Simulation summary

1. ordered Sc0.5Ga0.25Al0.25N (P4/mmm): HSE06 hybrid DFT volume 10.2 Å^3/atom
2. ordered Ga0.25Sc0.25Al0.5N (Cm): DFT-LDA (remark: doubtful: it includes the strain energy of another functional's geometry) E_f -1.39 eV atom⁻¹
3. V2W4CN5 (P3m1), on the lattice of Nb4V2CN5: DFT (PBEsol) 300 K lattice-scattering resistivity in the basal plane 19.59 uOhm cm, c-axis electron-phonon resistivity at room temperature 268.6 uOhm cm, e-ph coupling constant 0.522, 300 K electron mean free path 4.809 nm
4. Mg5S4Te (I-4m2), +2% biaxial strain in the (001) plane: r²SCAN+D3(BJ)-ATM static dielectric constant 6.7
5. Mg2NiN2 (C2/m), +3% biaxial strain in the (001) plane: vdW-DF-cx near-Fermi-level density of states (DOS, window half-width ≈ 0.2 eV) 0.203 states/eV per atom
6. cotunnite HfO2 (Pnma): r2SCAN meta-GGA volume 9.9 Å^3/atom; vs measured: HfO2 (P21/c): volume = 11.53 Å³/atom (diffraction)
7. Ta4Rh4Ga2BiSb (I-4): B3LYP lowest ω_opt(Γ) (< 0 if imaginary) 89.19 cm^-1
8. ordered CuHgScTe0.5S2.5 (P1): HSE06 hybrid DFT E_f -0.91 eV atom⁻¹
9. CaAl2S4 (I422): DFT (PBEsol) E_f -1.40 eV atom⁻¹
10. zinc telluride (ZnTe) (P6_422), +2.25% shear strain between [0001] and [1-100]: HSE06 hybrid DFT computed E_gap 1.27 eV; vs measured: unstrained ZnTe (F-43m): band gap = 2.26 eV (298 K)
11. ordered VS1.25Te0.75 (P3m1): optB88-vdW net magnetic moment μ 0.32 Bohr magnetons per atom
12. palladium telluride (Pd8Te) (I4/mmm): vdW-DF2 (remark: doubtful: it includes the strain energy of another functional's geometry) E_f 0.07 eV atom⁻¹
13. Na4H4TeS3 (Cm): DFT (PBEsol) E_f -0.49 eV atom⁻¹
14. Ta-W-Mo compound Ta3W2Mo (P4/mmm): PBEsol+DMFT long-time d-shell moment in the paramagnet (maximum over sites) 0.091 μ_B, largest instantaneous d-shell moment m_inst 1.727 μ_B, mass enhancement m*/m 1.020
15. CuAsS (Pmn2_1), on the lattice of NiAsS: HSE06 hybrid DFT near-Fermi-level density of states (DOS, window half-width ≈ 0.2 eV) 0.281 states/eV per atom
16. TiSnSe2Te2 (P3m1): HSE06+D3(BJ) E_f -0.62 eV atom⁻¹
17. Ta-Nb-V compound Ta4Nb3V (P4/mmm): PET-OMat-S (machine-learned potential) modulus of rigidity (Hill average) 19.32 GPa, Young's modulus (Voigt–Reuss–Hill average) 55.93 GPa, elastic constant C11 225.2 GPa, elastic constant C12 152.1 GPa, elastic constant C13 153.6 GPa, elastic constant C33 228.2 GPa
18. aluminum gallium nitride (AlGa2N3) (Imm2): PBEsol on HSE06 bands + SOC electron mobility (directional average, 300 K) 1229 cm²/(V s), orientation-averaged mobility of holes at room temperature 69.26 cm²/(V s)
19. TlAg2PBr6 (R-3): MACE-MPA-0 (machine-learned potential) modulus of rigidity (Hill average) 4.82 GPa, Young's modulus (Voigt–Reuss–Hill average) 12.84 GPa, elastic constant C11 28.22 GPa, elastic constant C12 14.23 GPa, elastic constant C13 7.23 GPa, elastic constant C33 13.05 GPa
20. Sc6NiPd2Zn3 (Cmmm): DFT (PBEsol) aggregate compressional wave velocity V_P 5.186 km/s, transverse sound velocity v_t of the polycrystalline aggregate 2.725 km/s, Debye temperature (elastic) 350.5 K
21. ordered Ga0.75Al0.25P0.25Sb0.75 (Cm), +2% biaxial strain in the (010) plane, other dimensions held: B1WC computed E_gap 0.59 eV
22. LiSc2BiO6 (R3): MACE-MPA-0+D3(BJ) (machine-learned potential) bulk modulus 115 GPa
23. Si2Te3 (P-31m): DFT-LDA elastic constant C33 36.81 GPa, elastic constant C44 7.56 GPa, highest Γ-point phonon frequency of the simulation cell 494.9 cm^-1, isotropic Poisson ratio (VRH) 0.317
24. chalcopyrite AlLiTe2: PET-OMAD-S (machine-learned potential) volume 29.4 Å^3/atom
25. scandium silver carbide (Sc2AgC) (R-3m): DFT (PBEsol) E_f -0.40 eV atom⁻¹
26. Sc6Si2GeSe3 (C2/m): DFT (PBEsol) E_f -1.25 eV atom⁻¹
27. Mg7Se3Te4 (R3m): r2SCAN meta-GGA volume 30.4 Å^3/atom
28. GaLaCO (R-3m): DFT (PBEsol) elastic constant C13 95.26 GPa, elastic constant C33 206.8 GPa, elastic constant C44 78.58 GPa, isotropic Poisson ratio (VRH) 0.274, aggregate compressional wave velocity V_P 5.956 km/s, transverse sound velocity v_t of the polycrystalline aggregate 3.325 km/s
29. La4Se3SF4 (Fmm2): r²SCAN+D3(BJ) (remark: doubtful: it includes the strain energy of another functional's geometry) LaSF–LaSeF mixing energy (P-6m2 endmembers as reference) 4.656 meV atom⁻¹
30. sodium magnesium aluminum sulfide (NaMg2AlS4) (I-42m): r2SCAN meta-GGA computed E_g (direct) 4.120 eV
31. Rb2TeO4 (I4/mmm): DFT (PBEsol) static dielectric constant 14.9
32. Pb2Ge2S3Se (R-3m), on the lattice of Pb2Sn2S3Se: r2SCAN meta-GGA computed E_g (direct) 0.634 eV